Calculated properties

Q: What does r2SCAN-L give for In2Al5Sb6As (space group R3m) (-1.5% biaxial strain in the (0001) plane)?
A: The volume is 29.4 Å³ per atom.

Task: estimate the MACE-MPA-0 (machine-learned potential) result for Ga2AlAs3 (space group Cmc21) (Cmc21 order with 44% unlike pairs).
Answer: volume 23.6 Å³ per atom

Task: estimate the LDA result for trigonal ScSiTe3 (space group No. 162).
Answer: volume 28.5 Å³ per atom

Q: What does LDA give for tetragonal Cd4ZnS5 (cadmium zinc sulfide) (space group No. 119)?
A: The volume is 22.8 Å³ per atom.

Q: What does r²SCAN give for trigonal LaYSiN2O2 (space group No. 156)?
A: The volume is 16.6 Å³ per atom.

Q: What does EAM (force field) give for trigonal MoAl5 intermetallic (space group No. 150)?
A: The volume is 17.0 Å³ per atom.
Experiment gives MoAl5 (P321) a volume of 15.45 Å³/atom (diffraction).

Q: What does rVV10 give for C6Cl2N2S4 (space group P21/c)?
A: The volume is 16.5 Å³ per atom.
Experimentally, it has a volume of 16.90 Å³/atom (293 K, diffraction).

Task: estimate the GGA-PBEsol result for tetragonal W3MoCu2Co10 intermetallic (space group No. 123) (pressure: 2.5 GPa).
Answer: volume 11.3 Å³ per atom

Q: What does SevenNet-l3i5 (machine-learned potential) give for B1 CdO?
A: The volume is 13.7 Å³ per atom.
In experiments on it, the volume is 12.94 Å³/atom (diffraction).

Task: estimate the HSE12s result for hexagonal CoCu15 intermetallic (space group No. 187).
Answer: volume 12.3 Å³ per atom

Task: estimate the r²SCAN result for tetragonal LaCoSnN (lanthanum cobalt tin nitride) (space group No. 129).
Answer: volume 18.5 Å³ per atom

Q: What does GGA-PBEsol give for tetragonal Zr3Ru2Pt intermetallic (space group No. 123)?
A: The volume is 17.3 Å³ per atom.